Calculated properties

| compound | space group | case | method | result | measured |
|---|---|---|---|---|---|
| B2 CsCl | - | - | SevenNet-0 (machine-learned potential) | mean atomic volume 37 Å^3/atom | volume = 35.04 Å³/atom (diffraction) |
| PdNi3GeSi3 | Pm | -2.25% biaxial strain in the (100) plane | PW91 | electronic density of states near the Fermi level (within about 0.2 eV) 0.272 states/eV per atom | - |
| MgCdSnGeO6 | R3, rhombohedral | - | SevenNet-l3i5 (machine-learned potential) | mean atomic volume 12 Å^3/atom | - |
| In5N2P3 | Cm | -1% biaxial strain in the (11-20) plane | PBEsol | electronic density of states near the Fermi level (within about 0.2 eV) 0.090 states/eV per atom; energy relative to the unstrained structure 1.893 meV atom⁻¹; average in-plane normal stress (+ tensile, − compressive) -1.478 GPa | - |